First-principles data

* Al₃S₄ (space group P-43m): HISS (remark: doubtful: it includes the strain energy of another functional's geometry) energy relative to the C2/m structure 12.91 meV/atom
* AsIn (space group P6₃/mmc): SCAN+rVV10 volume 23.0 Å³/atom; vs expt.: AsIn (F-43m): volume = 27.79 Å³/atom (diffraction)
* Ir3CuAl4 (space group P4/mmm): DFT-r2SCAN lattice constant a 2.971 Å, lattice constant c 12.04 Å, density 11.69 g/cm³, mean distance to the nearest neighbour 2.579 Å
* ScInGaCrO6 (space group R3): DFT-HSE06 largest spin moment on one atom 2.612 μB